DFT results

trigonal Cu₂GaAlO₄ (P-3m1) was studied in GW (G0W0 from PBE), where its theoretical band gap equals 2.56 eV. In experiments on CuAl0.5Ga0.5O2 (alloy, R-3m), the band gap is 2.84 eV (optical absorption).
Within HSE06@PBE, tetragonal Pb₂AlTaO₆ (P4/mmm) (-0.5% isotropic strain within the (001) plane) is found to have a theoretical band gap of 3.04 eV.
Within DFT-PBEsol, a freestanding sheet of PtSSe (remark: doubtful) is found to have an electron affinity of 4.78 eV.
cubic perovskite KNbO₃ was studied in DFT-PBE, where its energy of formation equals -2.50 eV per atom. As measured, KNbO3 (orthorhombic perovskite, Amm2) has a formation enthalpy of -1336 kJ/mol (powder, 298 K, oxide melt solution calorimetry with thermochemical cycle).
Within MACE-MPA-0 (machine-learned potential), a freestanding sheet of GeSe (remark: doubtful: it relaxed to a cell whose proportions differ from the given one's by over 8%) is found to have a lowest optical phonon at the zone centre (negative if imaginary) of 68.31 cm⁻¹.
trigonal Ca₃SnI₈ (P3m1) (-1% isotropic strain within the (0001) plane) was studied in rev-vdW-DF2, where its strain normal to the (0001) plane equals 0.795 %.
Within DFT-PBE, cubic Ta₂MoGa (Fm-3m) is found to have a density of states at the Fermi level of 1.369 states/eV per atom and a mean Fermi velocity of 2.697 10⁵ m/s.
Within DFT-PBE, monoclinic Pb₃As₂O₈ (C2) is found to have a mean electron mass of 1.24 electron masses.